Simulation summary

In the lab, unstrained LaCuO2 (R-3m) shows a volume of 18.10 Å³/atom (diffraction).
Q: What does vdW-DF give for 3R-LaCuO2 (biaxially strained by -1.5% in the (11-20) plane)?
A: The mean atomic volume is 18.9 Å^3/atom.

Q: What does r2SCAN+rVV10 give for Sb4SeS (P-3m1, no. 164)?
A: The density of states within about 0.4 eV of the Fermi energy is 0.468 states/eV per atom.

Task: estimate the r2SCAN+rVV10 result for the Pt-Cu-Mn compound Pt2Cu2Mn (R-3m, no. 166) (remark: not the ground state).
Answer: density of states within about 0.2 eV of the Fermi energy 0.557 states/eV per atom, spin polarization near E_F -26.06 % and largest on-site spin moment 3.802 μB

Task: estimate the PET-MAD-S 1.6 (machine-learned potential) result for CuTeAsSe (R3m, no. 160).
Answer: wavenumber of the lowest-lying optical phonon at the Brillouin zone centre (negative if imaginary) 48.95 cm⁻¹

Q: What does LDA give for VRu3O8 (C2/m) (at 5 GPa)?
A: The density of states within about 0.4 eV of the Fermi energy is 0.582 states/eV per atom.

Q: What does r2SCAN give for the Hf-Ag-Cu-Al compound HfAgCuAl (F-43m, no. 216)?
A: The density of states within about 0.2 eV of the Fermi energy is 0.297 states/eV per atom, the average Fermi velocity is 7.941 10⁵ m/s, the polycrystalline shear modulus in the Voigt-Reuss-Hill approximation is 37.83 GPa, the VRH Young's modulus is 104.1 GPa, the single-crystal elastic constant C11 is 163.8 GPa and the single-crystal elastic constant C12 is 127.9 GPa.

Q: What does LDA give for Nb2RuIrO8 (niobium ruthenium iridium oxide) (Imm2, no. 44) (biaxially strained by +1% in the (001) plane)?
A: The density of states within about 0.4 eV of the Fermi energy is 0.347 states/eV per atom, the spin polarization near E_F is -7.92 %, the largest on-site spin moment is 0.302 μB, the strain energy is 2.714 meV per atom and the half-trace of the in-plane stress tensor (compression negative) is 4.124 GPa.

Task: estimate the r2SCAN-L result for MgCr5O8 (magnesium chromium oxide) (F-43m, no. 216).
Answer: mean atomic volume 10.6 Å^3/atom

Task: estimate the SG4 result for Sc2CoSiGe (C2/m, no. 12).
Answer: density of states within about 0.2 eV of the Fermi energy 0.637 states/eV per atom

Q: What does r2SCAN give for stannite Cu2CdSnS4 (I-42m, no. 121) (-1% strain applied along the [100] axis)?
A: The mean atomic volume is 21.2 Å^3/atom.

Task: estimate the evGW0@r2SCAN result for In2Al4As5P (P3m1).
Answer: calculated minimum direct band gap 1.932 eV

Q: What does LDA give for the W-Pt-Ga compound WPt6Ga (P4/mmm, no. 123)?
A: The density of states within about 0.2 eV of the Fermi energy is 0.675 states/eV per atom.